DFT results

DFT (PBE) predicts that Ta3NbC4 (Pm-3m) has a density of states within about 0.4 eV of the Fermi energy of 0.333 states/eV per atom, a frequency of the highest optical mode at Γ in the computed cell of 598.4 cm^-1 and an excess enthalpy over a mechanical mixture of Fm-3m TaC and Fm-3m NbC of -1.595 meV per atom.
optB88-vdW gives FeAl2B6 (C2/m) a density of states within about 0.4 eV of the Fermi energy of 0.261 states/eV per atom, a spin polarization near the Fermi level of -16.70 % and a maximum site-projected spin moment of 1.861 μB.
DFT (LDA) gives PbCdTe2 (R-3m) (remark: doubtful) a density of states within about 0.4 eV of the Fermi energy of 0.188 states/eV per atom.
DFT (r2SCAN) predicts that a neutral missing gallium atom (next to 9 Al and 3 Ga) in GaAl (Pm) (32-atom simulation cell) has a density of states within about 0.4 eV of the Fermi energy of 0.344 states/eV per atom.
DFT (PBEsol) gives a substitutional antimony impurity at the arsenic site in α-Rh2As (dopant: Sb, 25%) a density of states within about 0.4 eV of the Fermi energy of 0.412 states/eV per atom.
LAK gives TiPdNi2Si4 (Pm) a density of states within about 0.4 eV of the Fermi energy of 0.490 states/eV per atom.
DFT (r2SCAN) gives substitutional hafnium in tungsten (W) (Im-3m) (1 out of 32) a density of states within about 0.4 eV of the Fermi energy of 0.386 states/eV per atom.
AM05 gives a neutral missing gallium atom in Hf6FeGa2 (P-62m) (27-atom simulation cell) a density of states within about 0.4 eV of the Fermi energy of 1.048 states/eV per atom.
DFT (PBEsol) predicts that ThCr2Si2-type LaCo2P2 has a density of states within about 0.4 eV of the Fermi energy of 0.779 states/eV per atom, a spin polarization near the Fermi level of 15.72 % and a maximum site-projected spin moment of 0.380 μB. In the lab, it shows an ordered moment of 0.44 μB (tetragonal ThCr2Si2-type, for Co, neutron powder diffraction).
DFT (LDA) gives a substitutional tin impurity at the titanium site (site 2 of 2) in ZrTiN2 (Cmmm) (dopant: Sn, 12.5%) a density of states within about 0.4 eV of the Fermi energy of 0.371 states/eV per atom.
DFT (PBE) predicts that a substitutional hafnium impurity at the niobium site in TaNbC2 (R-3m) (1 out of 7) has a density of states within about 0.4 eV of the Fermi energy of 0.310 states/eV per atom.
DFT (PBEsol) predicts that Ta2NbWO8 (P-1) has a density of states within about 0.4 eV of the Fermi energy of 0.426 states/eV per atom.